Simulation summary

crystal  symmetry  case  functional  remark  result  observed
double perovskite La2O6TiZn  -  Cl_{O} (site 3 of 3), 1 in 24  hybrid DFT (HSE06)  -  computed widest gap near the Fermi level 2.895 eV; computed gap between filled and empty levels 1.905 eV; net spin moment of the cell 1 μB; largest spin moment on one atom 0.701 μB  undoped La2O6TiZn (P21/c): band gap 3.9 eV (powder, diffuse reflectance)
CuGaTe4Zn2  I-42m  Bi_{Te}, 1 in 16  hybrid DFT (HSE06)  -  computed widest gap near the Fermi level 1.163 eV; computed gap between filled and empty levels 0.000 eV  -
Pt3BSi8P6  P1  close pair  hybrid DFT (HSE06)  -  computed widest gap near the Fermi level 0.502 eV; computed gap between filled and empty levels 0.000 eV  -
As3B4Ga2Sb3  P3m1  Al_{B} (site 3 of 4), 1 in 12  mTASK  -  computed widest gap near the Fermi level 0.427 eV; computed gap between filled and empty levels 0.427 eV  -
BiCu2InSe4  I-42m  Cd_{Bi}, 1 in 4  hybrid DFT (HSE06)  -  computed widest gap near the Fermi level 1.141 eV; computed gap between filled and empty levels 0.000 eV  -
Ba2LaO6Ta  C2/m  Hf_{La}, 1 in 4  DFT (r2SCAN)  doubtful: the moment doesn't fit the electron count, so bands are partly filled on this k-mesh  computed widest gap near the Fermi level 3.763 eV; computed gap between filled and empty levels 0.000 eV  -
ordered Cd0.6Zn0.4S  Imm2  V_{Cd}⁰ (site 1 of 2), 30-atom cell  hybrid DFT (HSE06)  doubtful: the run may have ended in a false, metastable or unconverged electronic or spin state  computed widest gap near the Fermi level 2.385 eV; computed gap between filled and empty levels 0.000 eV  -
CsO  Cmce  P substituting for O, 1 in 16  r²SCAN+rVV10  -  computed widest gap near the Fermi level 0.725 eV; computed gap between filled and empty levels 0.725 eV  -